DFT results

Li3TlTe3 (Pm-3m) by PET-MAD-S 1.6 (machine-learned potential) -> atomic volume 30.9 Å^3/atom
rhombohedral BiSbTe3 (R3m, No. 160) by MACE-MPA-0+D3(BJ) (machine-learned potential) -> atomic volume 32.7 Å^3/atom
monoclinic Na2PS3 (C2/m, No. 12) by PET-MAD-S 1.6 (machine-learned potential) -> atomic volume 22.6 Å^3/atom
monoclinic Sb2SeTe2 (Pm, No. 6) by PBE+D3(BJ) -> atomic volume 29.7 Å^3/atom [measured: Sb2SeTe2 (R-3m): volume = 30.32 Å³/atom (302 K, diffraction)]
sphalerite zinc telluride by GGA-PBE -> atomic volume 29.5 Å^3/atom [measured: volume = 28.22 Å³/atom (diffraction)]
tetragonal AuTl2 (I4/mcm, No. 140) by GGA-PBE -> atomic volume 26.5 Å^3/atom [measured: volume = 24.60 Å³/atom (diffraction)]
rhombohedral ordered RbO3I0.5Br0.5 (R3m, No. 160) by r²SCAN+D4 -> atomic volume 18.1 Å^3/atom
rock-salt cadmium sulfide (Fm-3m, No. 225) by GGA-PBE -> atomic volume 20.8 Å^3/atom [measured: CdS (F-43m): volume = 24.81 Å³/atom (diffraction)]
orthorhombic ordered BeCdSe1.5Te0.5 (Pmm2, No. 25) by GGA-PBE -> atomic volume 24.4 Å^3/atom
cubic ordered GaSb0.75As0.25 (P-43m, No. 215) by GGA-PBE -> atomic volume 28.4 Å^3/atom
orthorhombic Cu2WS2Se2 (Cmm2, No. 35) by PET-MAD-S 1.6+D3(BJ) (machine-learned potential) -> atomic volume 22.7 Å^3/atom
rhombohedral Bi2Te2S (R-3m, No. 166) by PET-OMAD-S+D3(BJ) (machine-learned potential) -> atomic volume 28.8 Å^3/atom [measured: volume = 32.48 Å³/atom (diffraction)]
cubic ordered Si0.25Ge0.75C (P-43m, No. 215) by r²SCAN+D3(BJ) -> atomic volume 11.5 Å^3/atom
Y3ScAl2N6 (C2) by PET-OMat-S (machine-learned potential) -> atomic volume 12.3 Å^3/atom
rhombohedral ordered Sc0.5Al0.5N (R3m, No. 160) by GGA-PBE -> atomic volume 12.6 Å^3/atom
rhombohedral CdZnAsI (R3m, No. 160) by GGA-PBEsol -> atomic volume 30.3 Å^3/atom
Bi2O2Te (I4/mmm) by SevenNet-0 (machine-learned potential) -> atomic volume 20.8 Å^3/atom
monoclinic W2MoSi4Ge2 (C2, No. 5) by GGA-PBEsol -> atomic volume 13.8 Å^3/atom
orthorhombic ordered Sn0.5Si0.25Ge0.25O2 (Immm, No. 71) by GGA-PBEsol -> atomic volume 10.4 Å^3/atom
Ge2Si (C2/c) by PET-MAD-S 1.6 (machine-learned potential) -> atomic volume 21.9 Å^3/atom
triclinic MgH2WO5 (P-1, No. 2) by GGA-PBEsol -> atomic volume 11.9 Å^3/atom
monoclinic IrRuSe4 (P2_1/c, No. 14) by MACE-MPA-0 (machine-learned potential) -> atomic volume 18.3 Å^3/atom
orthorhombic ordered In0.5Ga0.25Al0.25As (Pmm2, No. 25) by GGA-PBEsol -> atomic volume 25.4 Å^3/atom
trigonal lanthanum lutetium oxide (LaLuO3) (P3m1, No. 156) by MACE-MPA-0+D3(BJ) (machine-learned potential) -> atomic volume 14.3 Å^3/atom